Computed values

TiPt2S5Se (P3m1), Sb substituting for Se, 1 in 4 | BEEF-vdW (remark: doubtful: it relaxed to a cell whose proportions differ from the given one's by over 8%) | ΔE_sub 1.63 eV
CuIn₂S₂Se₂ (C2, monoclinic), neutral sulfur vacancy (V_S), supercell size: 35 atoms, reference: pure elements | r²SCAN | ΔE_f 1.11 eV
Pt₂PdSe₆ (P3̄1m, trigonal), isolated sheet, 2-layer stack | HSE06+D3(BJ) | computed smallest valence-to-conduction band gap at the same k-point 0.658 eV
In4Ga2As3Sb3 (Pm), neutral Ga-on-Sb antisite (next to 4 In), 24-atom cell | OFR2 | density of states within about 0.4 eV of the Fermi energy 0.173 states/eV per atom
In₅GaAs₂Sb₄ (C2, monoclinic), (100) surface plane, d_slab = 20.1 Å | HISS | EA 4.29 eV
CaFAt, Lu substituting for Ca in a sheet, 1 in 8 | HISS (remark: doubtful) | EA 2.18 eV
La2Ni4AgSi3 (P-4m2) | r²SCAN | lattice parameter a 4.168 angstrom | c lattice constant 9.621 angstrom
TaS2 (R-3m), Al substituting for Ta, 1 in 8 | r2SCAN+D3(BJ) | density of states within about 0.4 eV of the Fermi energy 0.369 states/eV per atom
Cd₂ZnSeTe₂ (I4̄m2, tetragonal) | MN15 | computed width of the largest electronic gap close to E_F 2.342 eV | computed electronic gap between occupied and empty levels 2.342 eV
V5MnFe4 (P4/mmm), (101) surface, 11.1 Å film | r²SCAN (remark: doubtful: this method may have relaxed the cell to another structure than the given one) | density of states within about 0.2 eV of the Fermi energy 0.767 states/eV per atom | spin polarization near E_F -12.55 % | maximum spin magnetic moment on a single atom 3.790 Bohr magnetons
TiPd4Al3 (R-3m), (11-20) surface, 4.3 Å film | HSE12 (remark: doubtful: it includes the strain energy of another functional's geometry) | specific surface energy 1.50 J/m2
InAl₆P₄As₃ (R3m, rhombohedral) | r²SCAN | lattice parameter a 3.975 angstrom | c lattice constant 68.28 angstrom
Ta₃Ti₂C₅ (R3̄m, rhombohedral), neutral tantalum-on-titanium antisite defect (Ta_Ti), supercell of 40 atoms | r2SCAN+SOC | density of states within about 0.4 eV of the Fermi energy 0.285 states/eV per atom
Ti₂Rh₂CoCuAl₂ (P4̄m2, tetragonal), iridium-on-cobalt substitution (Ir_Co), 1 of 4 replaced | r²SCAN | density of states within about 0.4 eV of the Fermi energy 0.446 states/eV per atom | spin polarization near E_F 25.68 % | net spin magnetization integrated over the cell 5.188 Bohr magnetons | maximum spin magnetic moment on a single atom 1.627 Bohr magnetons
SnTiNb2S8 (C2), sheet, 2 layers | r2SCAN+D3(BJ) | density of states within about 0.2 eV of the Fermi energy 0.397 states/eV per atom
Sc₃Pt₄In (R3̄m, rhombohedral), (101̄0) surface plane, d_slab = 5.3 Å | GGA-PBEsol | vacuum work function 3.76 eV
Ba2In2O5 (Ima2) | HSE | computed width of the largest electronic gap close to E_F 2.188 eV | computed electronic gap between occupied and empty levels 2.188 eV; vs experiment: optical gap = 2.94 eV (at an unstated temperature, by diffuse reflectance spectroscopy, on a polycrystal)
NbCuIn₂ (P4/mmm, tetragonal) | r2SCAN+SOC | density of states within about 0.4 eV of the Fermi energy 0.263 states/eV per atom
zircon ScVO₄ | HSE | V/N 11.7 A^3/atom; vs experiment: volume = 11.79 Å³/atom (296 K, diffraction)
La3Pd2CuAl3 (P-62m), (10-10) surface, 12.5 Å film | r2SCAN+SOC | density of states within about 0.2 eV of the Fermi energy 0.650 states/eV per atom
HPbSeBr (C2/m, monoclinic), neutral hydrogen self-interstitial (Hᵢ), supercell of 24 atoms | HSE (remark: doubtful: a hybrid seldom loses a moment, so this one has probably kept a false state from its start) | computed width of the largest electronic gap close to E_F 1.817 eV | computed electronic gap between occupied and empty levels 0.000 eV | net spin magnetization integrated over the cell 0.000 Bohr magnetons | maximum spin magnetic moment on a single atom 0.000 Bohr magnetons
LaPdGe₂ (Cmcm, orthorhombic), (001) surface plane, d_slab = 4.4 Å | PET-MAD-S 1.6 (machine-learned potential) | specific surface energy 0.97 J/m2
In₇GaSe₆S₂ (P1, triclinic), neutral indium vacancy (V_In) (site 4 of 7), supercell size: 32 atoms, reference: pure elements | rVV10 | ΔE_f 2.17 eV
AuCu2Zn (Pmm2), (110) surface, 10.8 Å film | HSE | vacuum work function 4.77 eV